First-principles data

According to LDA, the (010) surface of PtPd5GeSi2 in Amm2 (22.3 Å film) has a density of states within about 0.2 eV of the Fermi level of 0.218 states/eV per atom.

At the PBEsol level, the (1 1 0) surface of IrAu8 in No. 139 (film thickness 12.2 Å) shows a surface energy of 1.22 J/m2.

According to PBEsol, a slab model of the (11-20) surface of CTa2 (thickness t ≈ 8 Å) has a density of states within about 0.2 eV of the Fermi level of 0.638 states/eV per atom.

According to LDA, a neutral Zr vacancy (13-fold site) in Zr6CoSn2 in P-62m (27-atom cell, from the pure elements) (remark: doubtful: it includes the strain energy of another functional's geometry) has a defect formation energy of 2.82 eV.

At the PBEsol level, the (0 1 0) surface of Y6PdCu5 in No. 65 (film thickness 14.6 Å) shows a surface energy of 1.19 J/m2.

At the HISS+SOC level, the (1 1 0) surface of La3AuS6 in No. 2 (film thickness 3.6 Å) shows an ionization energy of 6.13 eV.

At the r2SCAN level, millerite (nickel monosulfide) shows a volume of 13.6 Å³/atom. Measurements on it find a volume of 14.02 Å³/atom (diffraction).

At the r2SCAN level, the (1 1 0) surface of ScAgZn2 in No. 225 (film thickness 9.0 Å) shows a work function of 3.94 eV.

According to PET-OMat-S (machine-learned potential), SrAu2Ge2 in No. 129 has an energy of formation of -0.51 eV/atom.

At the N12 level, Zr3AlC2 MAX phase shows a density of states within about 0.4 eV of the Fermi level of 0.317 states/eV per atom.

At the r2SCAN level, HfTiSi4 in No. 51 shows a lattice constant a of 3.609 Å, a lattice constant b of 3.591 Å and a lattice constant c of 14.05 Å.

According to PBEsol, Li substituting for Cu in ScCu4Sn in F-43m (1 in 16) has a density of states within about 0.4 eV of the Fermi level of 0.566 states/eV per atom.

At the r2SCAN level, ZnCuAl4O8 in No. 216 shows an energy of formation of -2.75 eV/atom.

At the r2SCAN level, the (1 0 0) surface of BaGaSbF in No. 129 (film thickness 9.6 Å) shows a theoretical smallest direct gap of 0.810 eV.

At the HSE06 level, Zr2TiGeO8 in No. 12 shows a lattice constant a of 9.345 Å, a lattice constant b of 6.200 Å and a lattice constant c of 4.675 Å.

According to LDA, a neutral Cu vacancy (next to 12 Cu) in Cu7Ge in Fm-3m (32-atom cell, Ge-rich) (remark: doubtful: it includes the strain energy of another functional's geometry) has a defect formation energy of 1.14 eV.

According to rev-vdW-DF2, a titanium dopant on a vanadium site (Ti_V) in VIr3 in No. 221 (on 1 of 8 sublattice sites) has a density of states within about 0.4 eV of the Fermi level of 0.632 states/eV per atom.

According to PBEsol, AgAu3Sn2Ti2Te8 in C2 has a volume of 32.2 Å³/atom.

According to PET-OMAD-S (machine-learned potential), Ta2WMo6 in No. 12 has an energy of formation of -0.08 eV/atom.

According to r2SCAN, the (0 0 1) surface of RbNaZnS2 in No. 15 (film thickness 10.6 Å) has a surface energy of 0.33 J/m2.

According to PET-OMat-S (machine-learned potential), a neutral vacancy on the nickel sublattice (V_Ni) (site 2 of 4) in IrNi2CuAl4 in No. 25 (pure-element reservoirs, 32-atom supercell) has a defect formation energy of 1.03 eV.

According to PBEsol, a neutral gallium antisite on the phosphorus site (Ga_P) (next to 1 Ga and 3 In) in In4Ga2P3Sb3 in No. 5 (pure-element reservoirs, 24-atom supercell) (remark: doubtful: it relaxed to a cell whose proportions differ from the given one's by over 8%) has a defect formation energy of 1.29 eV.

At the HSE06 level, a magnesium dopant on an indium site (Mg_In) (site 3 of 4) in In4Sn3O12 in No. 1 (on 1 of 8 sublattice sites) shows a substitution energy of 0.09 eV.

At the r2SCAN level, a magnesium dopant on a gold site (Mg_Au) in K2AuSb in No. 63 (on 1 of 8 sublattice sites) shows a lattice constant a of 10.48 Å, a lattice constant b of 8.094 Å, a lattice constant c of 6.419 Å, a mean distance from the doped site to its 2 nearest neighbours of 2.751 Å and a change in volume per atom of 0.099 %.